HSEsol predicts that Mg3ZnSeTe3 (space group Cm) has a calculated energy gap of 2.4 eV.

evGW0@r²SCAN gives orthorhombic lanthanum scandium oxide a calculated energy gap of 7.2 eV. In experiments on it, the band gap is 6.0 eV (onset of optical conductivity).

RS-DDH predicts that Ba1 Nb1 O6 Sc1 Sr1 (space group Cm) (+0.5% biaxial strain in the (001) plane) has a calculated energy gap of 4.8 eV.

LDA gives Ba1 Cu2 O2 (space group I4_1/amd) (+1.5% shear strain between [100] and [001]) a calculated energy gap of 1.4 eV.

HSEsol predicts that Ag1 Ga1 Hg2 Te4 (space group I-42m) (-2.4% biaxial strain in the (001) plane) has a calculated energy gap of 0.6 eV.

LDA gives B1 In1 Ni1 Rh2 (space group P4/mmm) a calculated energy gap of 0.0 eV.

CAM-B3LYP gives Al1 Ga3 P2 Sb2 (space group C2) (-1% biaxial strain in the (100) plane) a calculated energy gap of 4.0 eV.

LDA (VWN) gives Pd1 Pt1 S8 Sn2 (space group P-1) a calculated energy gap of 0.5 eV.

DD-RSH-CAM gives Ca2 O1 Te1 (space group P4/mmm) a calculated energy gap of 3.0 eV.

HSE03 predicts that Hf2 S4 Te2 Zr1 (space group P3m1) (at 2 GPa) has a calculated energy gap of 0.0 eV.

RS-DDH gives K2SnSe3 (space group P-1) (-0.5% biaxial strain in the (001) plane) a calculated energy gap of 3.2 eV.

LDA gives CdZn4S4Se (space group R3m) a calculated energy gap of 0.7 eV.

PBEsol gives Ba2 La1 O6 Ta1 (space group C2/m) a calculated energy gap of 3.6 eV.

evGW0@r²SCAN gives N1 O1 P1 (space group Cc) a calculated energy gap of 8.0 eV.

HSE06 predicts that Cl4 La4 S1 Se3 (space group Pm) (+1.2% biaxial strain in the (001) plane) has a calculated energy gap of 2.2 eV.

LDA gives C1 In1 Ti2 (space group P6_3/mmc) (-2.25% uniaxial strain along [0001]) a calculated energy gap of 0.0 eV. Experimentally, unstrained C1 In1 Ti2 (P63/mmc) has a band gap of 0 eV (a metal, no gap).

r²SCAN+D3(BJ) predicts that Al1 As4 B1 Ga2 (space group R3m) has a calculated energy gap of 0.4 eV.

HSE06 gives BeHgZnS3 (space group Imm2) a calculated energy gap of 2.3 eV.

HSE06 predicts that Au1 Cu1 K2 Te2 (space group P-6m2) has a calculated energy gap of 0.4 eV.

OFR2 gives Mg2Ni (space group C2/m) a calculated energy gap of 0.0 eV.

TASK predicts that Ba1 La2 Se6 Sr1 (space group Cm) has a calculated energy gap of 3.1 eV.

HSE06+D3(BJ) gives ZnAsSe2S (space group P-1) (on the lattice of ZnPSe2S) a calculated energy gap of 1.9 eV.

WC predicts that Pd1 Pt3 Zn4 (space group P4/mmm) has a calculated energy gap of 0.0 eV.

optB88-vdW predicts that As2 Sn2 Sr1 (space group C2/m) has a calculated energy gap of 0.0 eV.

HSE06 gives Ag1 Al2 Ga1 Zn1 (space group I4mm) (on the lattice of MgZnGaAl2) a calculated energy gap of 0.0 eV.

HSE06 gives K1 Mg1 Sb1 (space group P6_3/mmc) a calculated energy gap of 1.6 eV.

HSE06 gives Li3 P1 Te4 (space group I-43m) a calculated energy gap of 0.0 eV.

LDA predicts that Bi1 Fe1 Na1 O6 Ti1 (space group R3) has a calculated energy gap of 0.0 eV.

PBEsol gives Ag2 Bi1 Cl6 Tl1 (space group R3) (+3% biaxial strain in the (0001) plane, other dimensions held) a calculated energy gap of 2.5 eV.

r2SCAN predicts that Au1 Br1 Cs2 (space group Cmcm) (on the lattice of Cs2AuCl) has a calculated energy gap of 1.0 eV.

HSE06 predicts that Cd1 Hg1 Mg2 Se5 Zn1 (space group Cm) has a calculated energy gap of 1.9 eV.

HSEsol gives C2 Nb1 Ta1 Ti2 (space group P3m1) a calculated energy gap of 0.0 eV.